First-principles data

| Formula | Symmetry | System | Method | Result |
|---|---|---|---|---|
| SrCaSiO4 | Pnma | site: Sr | an estimate of Ce³⁺'s light (PBEsol ΔSCF and a learned potential's force constants) | estimated Ce³⁺ Stokes shift 0.31 eV; est. emission FWHM per band (Ce³⁺ doublet, 300 K) 234 meV |
| Ba2CeN2 | C2/m | - | r²SCAN+rVV10 | E_hull (compound itself excluded from the hull) 41 meV/atom; density of states at the Fermi level 0.69 per eV per atom |
| TaNb38O40 | P1 | - | r2SCAN | modulus of rigidity (G) 144 GPa; Young's modulus of elasticity 364 GPa |
| CuNiTe2 | P3m1 | - | r2SCAN | total magnetic moment per atom 0.00 μB/atom |
| MnBe₂P₂ | P-3m1, No. 164 | - | r2SCAN | total magnetic moment per atom 0.00 μB/atom |
| MgTa10O26 | Pc | - | r2SCAN | modulus of rigidity (G) 98 GPa; Young's modulus of elasticity 255 GPa |
| ScCoRhGa | F-43m, No. 216 | - | r2SCAN | highest magnetic moment on any atom 1.01 μ_B; spontaneous magnetization 0.00 T; abs((N_↑ − N_↓)/(N_↑ + N_↓)) at EF 0.00 %; lowest energy among non-FM spin configurations, referenced to FM -36 meV per magnetic atom |
| VNi5 | P2/m | - | r2SCAN | B0 218 GPa |
| CsSc₂As₂ | I4/mmm, No. 139 | - | r²SCAN+rVV10 | ρ_calc 3.90 g cm⁻³; E_hull (compound itself excluded from the hull) 161 meV/atom; cohesive energy Ec 4.19 eV per atom; density of states at the Fermi level 0.27 per eV per atom |
| LiY₂CuSe₄ | P2/m, No. 10 | - | r2SCAN | ε_elec from r2SCAN 7.02 |
| MoCd₇As₁₆ | I222, No. 23 | - | r2SCAN | atomic volume 25.3 A^3/atom |
| CuNb₂₉N₅₀ | Amm2, No. 38 | anion: N | r2SCAN | hydrolysis reaction energy ΔE for NH₃ generation -1.10 eV per H₂O |
| divanadium carbide | P-3m1, No. 164 | - | PBEsol | B0 235 GPa |
| bismuth cobaltite | R-3, No. 148 | - | r²SCAN+U | total magnetic moment per atom 0.00 μB/atom |
| TlRh₂O₄ | Fd-3m, No. 227 | (111) surface | RPBE | DFT-RPBE adsorption energy E_ads of O 0.55 eV; DFT-RPBE adsorption energy E_ads of Cl -1.26 eV; RPBE adsorption energy of O relative to that of Cl 1.80 eV |
| Cd₄B₆O₁₃ | I-43m, No. 217 | - | a calculation of effective masses (r²SCAN on HSE06's structure, without spin-orbit coupling) | DOS effective mass of electrons mde 0.56 m_e; valence-band DOS effective mass 21.32 m_e; direction-averaged hole mass 7.40 m_e; smallest splitting between the lowest and next conduction bands near the conduction band minimum 3.78 eV; m*e along the lightest axis 0.58 m_e; largest principal value of the conduction-band effective mass tensor 0.58 m_e |